Computed values

| Formula | Space group | System | Method | Remark | Result | observed |
|---|---|---|---|---|---|---|
| tetragonal LaPdGeN | #129 | - | r2SCAN | - | basal-plane resistivity due to electron-phonon scattering at 300 K 41.19 μΩ cm; e-ph resistivity at 300 K (I ∥ c) 48.99 μΩ cm; electron-phonon mass enhancement parameter λ 0.489; conduction-electron mean free path at 300 K 4.433 nm | - |
| tetragonal LiSrSb | #129 | - | LDA | - | atomic volume 26 Å^3/atom | LiSrSb (Pnma): volume 27.29 Å³/atom (diffraction) |
| orthorhombic Ga2AlNP2 | #44 | -3% (001) biaxial strain | r2SCAN | - | atomic volume 16 Å^3/atom | - |
| Ta3ZrN4 | P-6m2 | on the lattice of Ta3NbN4 | PBEsol | - | bulk resistivity at room temperature 22 μΩ cm | - |
| orthorhombic Fr4Au4Se3S | #44 | at 4.5 gigapascals | PBEsol | without LO-TO splitting | ω_max(Γ) 351 cm^-1 | - |
| Zr4PN3 | Pm-3m | - | LAK | doubtful: it includes the strain energy of another functional's geometry | formation energy -1.4 eV atom⁻¹ | - |
| trigonal TiCr5Se6 | #162 | - | HSE06 | doubtful | magnetic moment per atom 1.4 μ_B/atom | - |
| tetragonal CaAuGaAl2 | #107 | - | PET-OMat-S (machine-learned potential) | - | GH 36.40 GPa; VRH Young's modulus 93.63 GPa; stiffness matrix element C11 103.2 GPa; stiffness matrix element C12 48.63 GPa; stiffness matrix element C13 55.14 GPa; stiffness matrix element C33 141.9 GPa | - |
| Ga5C3N | P63mc | - | PET-MAD-S 1.6 (machine-learned potential) | without LO-TO splitting | ω_max(Γ) 714 cm^-1 | - |
| monoclinic ordered Ge0.5Si0.5O2 | #13 | - | LDA | - | atomic volume 8 Å^3/atom | - |
| orthorhombic GaO | #44 | under uniaxial strain of +0.5% in the [010] direction | LDA | - | atomic volume 15 Å^3/atom | - |
| MgHfPt2 | Fm-3m | - | HSE06 | - | formation energy -1.1 eV atom⁻¹ | - |